{"compound": "TiAl4", "space_group": "R-3m", "system": "(11-20)-oriented surface, 8.8-Å-thick slab", "method": "DFT-PBE", "N(E) within ~0.2 eV of EF [states/eV per atom]": 0.717}
{"compound": "GeSiO4", "space_group": "Cmmm", "method": "r²SCAN+D3(BJ)-ATM", "V/N [Å³ per atom]": 8.5}
{"compound": "MgBe3O4", "space_group": "P3m1", "system": "(11-20)-oriented surface, 5.7-Å-thick slab", "method": "DFT-PBE", "conduction band minimum below the vacuum level [eV]": 2.08}
{"compound": "GaAlNAs", "space_group": "P3m1", "system": "(11-20)-oriented surface, 5.3-Å-thick slab", "method": "DFT (LDA)", "conduction band minimum below the vacuum level [eV]": 4.85}
{"compound": "ZrCuSiAs", "space_group": "P4/nmm", "system": "(100) surface, 3.6 Å film", "method": "WC", "remark": "doubtful: it includes the strain energy of another functional's geometry", "surface energy [J/m^2]": 1.74}
{"compound": "delafossite PdCoO2", "space_group": "R-3m", "system": "(11-20)-oriented surface, 5.6-Å-thick slab", "method": "DFT-PBE", "surface energy [J/m^2]": 1.55}
{"compound": "CuGaS2", "space_group": "Pmn21", "system": "(100)-oriented surface, 7.5-Å-thick slab", "method": "r²SCAN+D3(BJ)-ATM", "E_vac − E_VBM [eV]": 5.48}
{"compound": "ZnSiO3", "space_group": "C2/m", "method": "DFT-r2SCAN", "theoretical electronic band gap [eV]": 3.30}
{"compound": "Mg2CdZnS4", "space_group": "P3m1", "method": "SevenNet-0+D3(BJ) (machine-learned potential)", "G_VRH [GPa]": 19.23, "E_VRH [GPa]": 52.24, "elastic modulus C11 [GPa]": 89.21, "elastic modulus C12 [GPa]": 50.63, "elastic modulus C13 [GPa]": 44.43, "elastic modulus C33 [GPa]": 96.41}
{"compound": "Si2CN4", "space_group": "Aea2", "system": "(100)-oriented surface, 5.5-Å-thick slab", "method": "DFT-PBEsol", "average distance from each atom to its closest neighbor [Å]": 1.468, "slab thickness between the outermost nuclei [Å]": 4.217, "min. internuclear distance [Å]": 1.199}
{"compound": "D022 VPt3", "space_group": "I4/mmm", "system": "(100)-oriented surface, 3.8-Å-thick slab", "method": "DFT-PBE", "net magnetic moment μ [μB per atom]": 0.24}
{"compound": "NiFe", "space_group": "C2/m", "system": "(100)-oriented surface, 16.5-Å-thick slab", "method": "DFT-r2SCAN", "net magnetic moment μ [μB per atom]": 1.80}
{"compound": "Bi3SbSe3Te3", "space_group": "Cm", "method": "PBE+D3", "electron effective mass m* [m0]": 0.13}
{"compound": "zinc-blende CoN", "method": "DFT-PBE", "theoretical electronic band gap [eV]": 0.00}
{"compound": "TiTaCo2Si2", "space_group": "Pmn21", "system": "(100)-oriented surface, 3.6-Å-thick slab", "method": "DFT-PBEsol", "E_vac − EF [eV]": 4.54}
{"compound": "In6TeSe3S2", "system": "2D sheet", "method": "DFT-PBE", "average distance from each atom to its closest neighbor [Å]": 2.644, "geometric thickness (center to center of the outermost atoms) [Å]": 5.689, "unit cell dimension a [Å]": 4.084, "b-axis length [Å]": 21.13, "average distance from Se to its 3 nearest neighbors [Å]": 2.680, "average distance from Te to its 3 nearest neighbors [Å]": 2.854}
{"compound": "NbWSe2Te2", "space_group": "P3m1", "method": "DFT-PBEsol", "remark": "doubtful", "N(E) within ~0.4 eV of EF [states/eV per atom]": 0.452}
{"compound": "MgCd2ZnO4", "space_group": "P3m1", "method": "DFT-PBEsol", "theoretical largest spacing between adjacent energy levels near the Fermi level [eV]": 0.312, "theoretical ε(lowest unoccupied) − ε(highest occupied) [eV]": 0.312}
{"compound": "TaMoSe3Te", "space_group": "P3m1", "system": "neutral Se interstitial, 24-atom cell", "method": "rVV10", "remark": "doubtful: the cells may differ in a second way, such as a distortion that only some of them made, so their differences needn't come from the stated change", "N(E) within ~0.4 eV of EF [states/eV per atom]": 0.347}
{"compound": "W3S5Te", "system": "neutral tungsten monovacancy (next to 6 S) in a sheet, 27-atom supercell", "method": "DFT-PBEsol", "geometric thickness (center to center of the outermost atoms) [Å]": 3.625, "average nearest-neighbor outward relaxation at the defect site [Å]": 0.005, "maximum change in position of a host atom [Å]": 0.232}
{"compound": "MgHg3Ge2Se8", "space_group": "C2", "method": "optB88-vdW", "theoretical electronic band gap [eV]": 0.41}
{"compound": "YAlO3", "space_group": "R32", "system": "Hf substituting for Y, 1 in 8", "method": "revPBE", "net spin magnetic moment per cell [Bohr magnetons]": 1, "largest local magnetic moment (spin contribution) [Bohr magnetons]": 0.375}
{"compound": "HfSiSe", "space_group": "P4/nmm", "system": "(100)-oriented surface, 3.6-Å-thick slab", "method": "DFT-PBE", "E_vac − E_VBM [eV]": 4.82}
{"compound": "Hf4SnGeSi2O16", "space_group": "P-4m2", "system": "neutral O vacancy (site 1 of 4), 24-atom cell", "method": "DFT-PBE", "average nearest-neighbor outward relaxation at the defect site [Å]": -0.241, "maximum change in position of a host atom [Å]": 0.248}
{"compound": "ZrSiC2", "space_group": "R3m", "system": "(11-20)-oriented surface, 8.2-Å-thick slab", "method": "DFT (LDA)", "E_vac − E_VBM [eV]": 3.98}
{"compound": "W2Mo2S7Se", "space_group": "Pm", "system": "neutral sulfur monovacancy (site 3 of 7), 24-atom supercell", "method": "PBE+D3(BJ)", "average nearest-neighbor outward relaxation at the defect site [Å]": -0.029, "maximum change in position of a host atom [Å]": 0.054}
{"compound": "TaWS4", "space_group": "Cm", "system": "sheet, 2 layers", "method": "rev-vdW-DF2", "E_vac − EF [eV]": 5.94}
{"compound": "beta-GaSe", "space_group": "P63/mmc", "system": "sheet, 3 layers", "method": "r²SCAN+D3(BJ)", "E_vac − E_VBM [eV]": 5.58, "experiment": "GaSe (P-6m2): ionisation energy 5.4 eV (ultraviolet photoemission in ultrahigh vacuum)"}
{"compound": "CoPtSi2", "space_group": "P21", "system": "(001)-oriented surface, 9.4-Å-thick slab", "method": "DFT-PBEsol", "average distance from each atom to its closest neighbor [Å]": 2.336, "slab thickness between the outermost nuclei [Å]": 8.419, "min. internuclear distance [Å]": 2.269}
{"compound": "CrPtTe2", "space_group": "P-3m1", "method": "WC", "N(E) within ~0.2 eV of EF [states/eV per atom]": 0.640, "mean Fermi velocity ⟨vF⟩ [10⁵ m/s]": 4.911, "spin polarisation near the Fermi level [%]": 3.64, "largest local magnetic moment (spin contribution) [Bohr magnetons]": 3.415}
{"compound": "HfSSe", "space_group": "P3m1", "system": "2D sheet, 3-layer-thick film", "method": "DFT (LDA)", "cleavage energy Ecl [J/m^2]": 0.21}
{"compound": "Sr4Al2TaNbO12", "space_group": "I4/mmm", "method": "SevenNet-0 (machine-learned potential)", "elastic Debye temperature θD [K]": 592.1}